At the r2SCAN+rVV10 level, BiGaSn2 (I-42d) shows a magnetic moment of 0.0 Bohr magnetons per atom.
At the r2SCAN level, La6WN8 (Fm-3m) shows a formation energy per atom of -1.3 eV/atom.
At the r2SCAN+rVV10 level, the (0001) surface of YGaTe (P-3m1) shows an E_surf of 0.2 J m⁻².
According to HSE06, LaS3Y (Ibca) has a theoretical minimum direct energy gap of 3.20 eV, a theoretical E_gap with SO coupling of 3.17 eV, a ρ of 3.86 g/cm^3 and an energy above the lowest-energy combination of other phases of 41 meV atom⁻¹. In the lab, LaS3Y (P21/m) shows a band gap of 2.0 eV (at an unstated temperature).
At the HSE06+D3 level, PtRuP8F24 (Amm2) shows a magnetic moment of 0.0 Bohr magnetons per atom.
At the r2SCAN level, Ag3O4ReSe (P2_13) shows a V/N of 19 A^3/atom.
According to r2SCAN, B14C12N13 (P-3) has a magnetic moment of 0.0 Bohr magnetons per atom.
According to r2SCAN+rVV10, BeMgTe3Zn (P6_1) has a B_0 of 48 GPa.